Computed values

Compound, Symmetry, Method, Remark, Result, expt.
Cs2HgZnF6, R-3m, DD-r²SCANH with spin-orbit coupling, -, offset of the lowest direct gap above the band gap computed with DD-r²SCANH 0.00 eV, -
CsZnBr3, Pm-3m, HSE06 hybrid DFT, -, calculated direct gap E_g^dir 1.73 eV, -
Mg3NiO4, P4/mmm, r²SCAN+U, -, calculated direct gap E_g^dir 4.10 eV, -
Mn6FeRu, R-3m, r2SCAN meta-GGA, -, largest atom-resolved magnetic moment 3.55 μB; magnetization 1.00 T; Fermi-level spin polarization magnitude 4 %, -
RbFePdF6, R-3m, r²SCAN+U, -, calculated bandgap 2.2 eV, -
Yb2PtS4, Cmmm, r²SCAN+U, -, ΔE(2+ → 3+) -0.16 eV per ion; divalent-to-trivalent volume collapse 10.4 %, -
Tm6FeBi2, P-62m, r2SCAN meta-GGA, 4f moments left out, magnetization M 0.1 μB/atom, -
CuMnF4, Pc, r²SCAN+U, -, mass per unit volume 4.65 g cm⁻³; energy above the lowest-energy combination of other phases 9 meV per atom, -
Mg3V5O8, C222, r²SCAN+U, -, magnetization M 0.2 μB/atom, -
KYPb, Pnma, HSE06 hybrid DFT, -, calculated bandgap 1.0 eV, -
SrHg(SeO3)2, P21/c, r2SCAN meta-GGA, -, atomic volume 17 Å3/atom, -
Tm3S4, Pm-3m, DFT (PBE), -, ΔH_f -2.0 eV per atom, -
InSnBr3, Cmcm, G0W0 with the Wannier-Mott model (from r²SCAN), "with the Wannier-Mott model standing in for that equation, estimated for the indirect exciton, with the direct one at 2.95 eV", calculated optical band gap (G0W0-BSE) 2.69 eV, -
RbLiF2, C2/c, DFT (PBE), -, atomic volume 17 Å3/atom, volume = 15.92 Å³/atom (diffraction)
Sr2FeHfO6, R-3, r²SCAN+U, -, magnetization M 0.4 μB/atom, -
SrAc2O4, R-3m, r2SCAN meta-GGA, -, atomic volume 18 Å3/atom, -